Al3 In4 P7 (space group I-4m2, no. 119) by r²SCAN => formation energy -0.52 eV/atom
Ba6 O11 Pt1 Ti2 (space group Immm, no. 71) by r2SCAN+rVV10 => shear modulus 55 GPa, Young's modulus 143 GPa
B4 Mg1 Nb1 (space group Pmmm, no. 47) by r²SCAN => volume 9.2 Å³/atom
Fe3PdAs8 (space group P2/m) by r²SCAN => computed band gap 0.00 eV
Hf5 Mg1 N6 (space group C2/m, no. 12) by r²SCAN => formation energy -1.83 eV/atom
Co3 Fe1 Lu2 (space group P4332, no. 212), (111) slab by r²SCAN => surface energy 1.86 J/m2
Sn1 Te7 Y2 (space group Cmmm, no. 65) by optB86b-vdW => volume 30.8 Å³/atom
Cu2 O11 Pa4 (space group C2/c, no. 15) by r2SCAN+U => formation energy -3.30 eV/atom
Bi1 S3 Sc1 (space group P21/m, no. 11) by r2SCAN+rVV10 => volume 24.4 Å³/atom
Al1 K1 Sn5 (space group C2, no. 5) by r2SCAN+rVV10 => volume 32.4 Å³/atom
Al1 Ga1 N2 (space group R3m, no. 160), temperature: 300, grain: 20 by r²SCAN => lattice thermal conductivity along c at 300 K by the Boltzmann equation in r2SCAN 117.09 W/(m K)
Al2 Co1 Ir4 Mn1 (space group P4/mmm, no. 123) by r²SCAN => largest atomic moment 3.65 μB, magnetisation 0.00 T, size of the spin polarisation at Fermi level 0.00 %, lead of parallel spins over the best other order -11 meV per magnetic atom
Mg3BiSb5 (space group I212121) by r2SCAN+rVV10 => volume 31.0 Å³/atom
Ni2PtO4 (space group Cmmm) by r2SCAN+U => bulk modulus 141 GPa
Ga1 Li2 (space group Cmcm, no. 63) by r²SCAN => density 3.00 g/cm³, energy above competing phases 20 meV/atom, cohesive energy 2.30 eV/atom, states at Fermi level 0.22 per eV per atom
Ba1 Li2 O8 W2 (space group C2/c, no. 15) by r²SCAN => volume 16.6 Å³/atom
O9 Zr4 (space group P1, no. 1), (-111) slab by r²SCAN => surface energy 0.91 J/m2
Bi2 La4 Mn2 O4 Te1 (space group I4/mmm, no. 139) by HSE06 => largest atomic moment 4.39 μB, magnetisation 0.00 T
Ge1 Mo4 Se8 (space group F-43m, no. 216) by r2SCAN+rVV10 => computed band gap 0.00 eV
O3 Si1 Sr1 (space group Pm-3m, no. 221) by HSE06 => volume 9.7 Å³/atom; vs experimental value: O3 Si1 Sr1 (C2/c): volume = 14.92 Å³/atom (293 K, diffraction)
Te2 Y1 (space group P4/nmm, no. 129), start: r²SCAN by G₀W₀@r2SCAN => lifetime of electrons at 2 eV by G0W0 30.1 fs, inelastic mean free path of electrons at 2 eV by G0W0 10.5 nm, lifetime of holes at 2 eV by G0W0 21.3 fs, inelastic mean free path of holes at 2 eV by G0W0 9.8 nm, inelastic mean free path of electrons at 5 eV by G0W0 1.8 nm
Zr6Ti2Re (space group C2/m) by r²SCAN => density 7.33 g/cm³, energy above competing phases 55 meV/atom, cohesive energy 5.74 eV/atom, states at Fermi level 1.19 per eV per atom
Bi2 Mg3 (space group I-42d, no. 122), temperature: 900, bands: hse06, carriers: holes, doping: 19 by strained cells' stresses (r2SCAN) => longitudinal modulus, as AMSET was given it 60 GPa
Au1 H4 Y2 (space group I4/mmm, no. 139) by r²SCAN => volume 12.0 Å³/atom